{"formula": "orthorhombic Pb4 S1 Se1 Te2", "sg": "Imma, No. 74", "case": "+3% shear strain between [010] and [001]", "xc": "DFT (PBEsol)", "calculated band gap [eV]": 0.3}
{"formula": "trigonal Cu2 O4 Sc1 Y1", "sg": "P-3m1, No. 164", "case": "-1.2% biaxial strain in the (0001) plane", "xc": "TASK", "calculated band gap [eV]": 3.3}
{"formula": "monoclinic Br1 Cd1 Cl1 F1 K1", "sg": "Pm, No. 6", "case": "Pm order with 57% unlike pairs", "xc": "MS-PBEl", "calculated band gap [eV]": 4.0}
{"formula": "trigonal Bi2 O6 U1", "sg": "P-3m1, No. 164", "case": "+3% biaxial strain in the (0001) plane", "xc": "hybrid DFT (HSE06)", "calculated band gap [eV]": 2.7}
{"formula": "monoclinic Hg3 Se1 Te2", "sg": "Cc, No. 9", "xc": "hybrid DFT (HSE06)", "calculated band gap [eV]": 0.0}
{"formula": "UAu2Si2", "sg": "P4/nmm", "xc": "rVV10", "remark": "not the ground state", "calculated band gap [eV]": 0.0, "lab value": "UAu2Si2 (I4/mmm): band gap 0 eV (a metal, no gap)"}
{"formula": "trigonal Al3 Ga2 In1 P6", "sg": "P3m1, No. 156", "xc": "hybrid DFT (HSE06)", "calculated band gap [eV]": 2.0}
{"formula": "orthorhombic Br3 Cl4 Cs4 I1 Sn2", "sg": "Amm2, No. 38", "xc": "hybrid DFT (HSE06)", "calculated band gap [eV]": 2.2}
{"formula": "monoclinic antimony phosphide", "sg": "C2/m, No. 12", "case": "at 0.5 GPa", "xc": "DFT (PBEsol)", "calculated band gap [eV]": 0.0}
{"formula": "monoclinic Bi3 S3 Sb1", "sg": "P2_1/m, No. 11", "case": "+2% biaxial strain in the (100) plane", "xc": "DFT (PBEsol)", "calculated band gap [eV]": 0.5}
{"formula": "hexagonal Fe6 Ge4 Si2 Ti1", "sg": "P6/mmm, No. 191", "case": "+1.5% uniaxial strain along [1-100]", "xc": "PBEsol+DMFT", "calculated band gap [eV]": 0.0}
{"formula": "tetragonal Cu1 Mg1 Rb1 Te2", "sg": "I-4m2, No. 119", "xc": "DFT (PBEsol)", "calculated band gap [eV]": 1.6}
{"formula": "monoclinic Ba3 Cu6 Ge2 Si1", "sg": "C2/m, No. 12", "case": "+2.25% biaxial strain in the (001) plane, other dimensions held", "xc": "hybrid DFT (HSE06)", "calculated band gap [eV]": 0.0}
{"formula": "monoclinic C6 Cr3 Ti2 W1", "sg": "C2/m, No. 12", "case": "-4.5% uniaxial strain along [010], other dimensions held", "xc": "DFT (r2SCAN)", "calculated band gap [eV]": 0.0}
{"formula": "hexagonal Br3 Cs1 Ta1", "sg": "P6_3/mmc, No. 194", "case": "on the lattice of CsTaCl3", "xc": "hybrid DFT (HSE06)", "calculated band gap [eV]": 0.0}
{"formula": "orthorhombic Mg1 O2 Zn1", "sg": "Pmmn, No. 59", "xc": "HSE06@PBE", "calculated band gap [eV]": 4.2, "lab value": "Mg1 O2 Zn1 (alloy, P63mc): band gap 4.5 eV (film)"}
{"formula": "tetragonal Hf1 Mn1 Sb1", "sg": "P4/nmm, No. 129", "xc": "N12", "calculated band gap [eV]": 0.0}
{"formula": "hexagonal Br1 Cd1 I1", "sg": "P6_3mc, No. 186", "case": "at 4 GPa", "xc": "HSE06+D3(BJ)", "calculated band gap [eV]": 3.1}
{"formula": "fcc argon", "case": "+0.8% biaxial strain in the (111) plane", "xc": "r²SCAN+D3(BJ)", "calculated band gap [eV]": 9.6, "lab value": "unstrained Ar (solid, Fm-3m): band gap 13.85 eV (exciton series limit, solidified gas, electron energy loss)"}
{"formula": "In7Te10", "sg": "R32", "case": "at 1.5 GPa", "xc": "CAM-B3LYP", "calculated band gap [eV]": 4.3}
{"formula": "Mo4AgGeC2", "sg": "P-6m2", "xc": "HSE12s", "calculated band gap [eV]": 0.0}
{"formula": "orthorhombic C2 N2 S3", "sg": "Pnma, No. 62", "case": "on the lattice of C2N2Se3", "xc": "GW (G0W0 from r²SCAN)", "calculated band gap [eV]": 5.2}
{"formula": "hexagonal zinc sulphide", "sg": "P6_3mc, No. 186", "case": "+2.25% uniaxial strain along [1-100]", "xc": "DFT (LDA)", "calculated band gap [eV]": 2.0, "lab value": "unstrained ZnS (phase not stated): band gap 3.66 eV (300 K, direct)"}
{"formula": "AuSbSe", "sg": "C2/m", "case": "at 6 GPa", "xc": "BEEF-vdW", "calculated band gap [eV]": 0.0}
{"formula": "AlN", "sg": "Fm-3m", "case": "+0.75% uniaxial strain along [001]", "xc": "MN12-L", "calculated band gap [eV]": 6.4, "lab value": "unstrained AlN (2H, P63mc): band gap 6.2 eV (300 K)"}
{"formula": "orthorhombic Ba1 Ir1 O2", "sg": "Cmcm, No. 63", "xc": "hybrid DFT (HSE06)", "calculated band gap [eV]": 0.0}
{"formula": "rhombohedral Ba4 Hg1 Pb2", "sg": "R-3m, No. 166", "xc": "hybrid DFT (HSE06)", "calculated band gap [eV]": 0.4}
{"formula": "hexagonal C1 Cs1 F1 O3 Sr1", "sg": "P-6m2, No. 187", "case": "-1% biaxial strain in the (11-20) plane", "xc": "hybrid DFT (HSE06)", "calculated band gap [eV]": 6.0}
{"formula": "tetragonal Al4 Cu1 Mn1 Ni2", "sg": "P4/mmm, No. 123", "xc": "AM05", "calculated band gap [eV]": 0.0}
{"formula": "tetragonal Lu1 O8 Ta2 Y1", "sg": "I-4, No. 82", "xc": "DFT (r2SCAN)", "calculated band gap [eV]": 4.8}
{"formula": "C8H9NOS", "sg": "P-1", "case": "at 1.5 GPa", "xc": "GAM", "calculated band gap [eV]": 3.3}
{"formula": "tetragonal In3 N7 Sc4", "sg": "I4/mmm, No. 139", "xc": "hybrid DFT (HSE06)", "calculated band gap [eV]": 1.5}